First-principles data

[PBE+U] CoK3O3 (space group C2/m): cell volume per atom = 18 Å³ per atom
[DFT-PBEsol] NbLiS3 (space group P4mm): cell volume per atom = 24 Å³ per atom
[DFT-PBEsol] AgBaBi (space group P-6m2): cell volume per atom = 33 Å³ per atom; vs measured: AgBaBi (P63/mmc): volume 32.39 Å³/atom (diffraction)
[DFT-PBE] LiRhPtBi (space group F-43m): cell volume per atom = 17 Å³ per atom
[DFT-PBEsol] GaN (gallium nitride), [0001] axis strained uniaxially by -1%: cell volume per atom = 11 Å³ per atom; vs measured: unstrained GaN (P63mc): volume 11.52 Å³/atom (diffraction)
[DFT-PBEsol] Co2Nb (space group Fd-3m), -1% biaxial strain parallel to (111): cell volume per atom = 12 Å³ per atom; vs measured: unstrained Co2Nb (Fd-3m): volume 12.95 Å³/atom (diffraction)
[PBE+D3(BJ)] As2Te2S (space group R3m): cell volume per atom = 24 Å³ per atom
[DFT-PBE] Co4TmC (space group P6/mmm): cell volume per atom = 12 Å³ per atom
[DFT-r2SCAN] Al6CuIrMo (space group I4mm): cell volume per atom = 17 Å³ per atom
[DFT-PBE] MgZn4S3Se2 (space group R3m), -1.2% uniaxial strain along [1-100]: cell volume per atom = 22 Å³ per atom
[DFT-PBE] Ni2Ge (dinickel germanide) (space group P63/mmc), -1% biaxial strain parallel to (0001): cell volume per atom = 12 Å³ per atom
[DFT (LDA)] Co2PF (space group R-3m), at p = 2 GPa: cell volume per atom = 10 Å³ per atom
[DFT-PBE] bcc lithium: cell volume per atom = 20 Å³ per atom; vs measured: volume 21.61 Å³/atom (293 K, diffraction)
[DFT (LDA)] InAuTe2 (space group P-6m2), at p = 0.5 GPa: cell volume per atom = 32 Å³ per atom
[PET-OMAD-S (machine-learned potential)] Ni3S4 (trinickel tetrasulfide) (space group Fd-3m): cell volume per atom = 14 Å³ per atom; vs measured: volume 16.05 Å³/atom (diffraction)
[PET-OMat-S (machine-learned potential)] MoTiN2 (space group R-3m): cell volume per atom = 10 Å³ per atom